According to SevenNet-l3i5+D3(BJ) (machine-learned potential), SnSiO4 (space group F222, no. 22) has an atomic volume of 17.3 Å^3/atom.

According to revPBE, Mg5ZnO6 (space group C2/m) has an atomic volume of 10.1 Å^3/atom.

According to GFN1-xTB (tight binding), Sn7Ge (space group P-43m, no. 215) has an atomic volume of 32.7 Å^3/atom.

According to PBE+D3(BJ), TlGaGe2Te2 (space group R3m, no. 160) has an atomic volume of 29.5 Å^3/atom.

According to PBE, Mg6Zn3CdO10 (space group Pm, no. 6) has an atomic volume of 10.2 Å^3/atom.

In experiments on Ba3SrTa2O9 (P63/mmc), the volume is 16.34 Å³/atom (diffraction). At the PBE level, Ba3SrTa2O9 (space group P-3m1, no. 164) shows an atomic volume of 16.0 Å^3/atom.

At the PET-OMat-S (machine-learned potential) level, Pb5S4Te (space group P-1, no. 2) shows an atomic volume of 28.7 Å^3/atom.

At the optB88-vdW level, CdZn4Se5 (space group I-4m2, no. 119) shows an atomic volume of 25.0 Å^3/atom.

According to PBEsol, ScGaN2 (space group P3m1, no. 156) has an atomic volume of 12.8 Å^3/atom.

As measured, In (I4/mmm) has a volume of 25.49 Å³/atom (diffraction). At the SevenNet-0 (machine-learned potential) level, In (space group Fm-3m) shows an atomic volume of 27.7 Å^3/atom.

According to PBEsol, Zn3SeTe2 (space group P3m1, no. 156) has an atomic volume of 26.1 Å^3/atom.

According to PBE, HfMoWTiO8 (space group Pmmm) has an atomic volume of 11.7 Å^3/atom.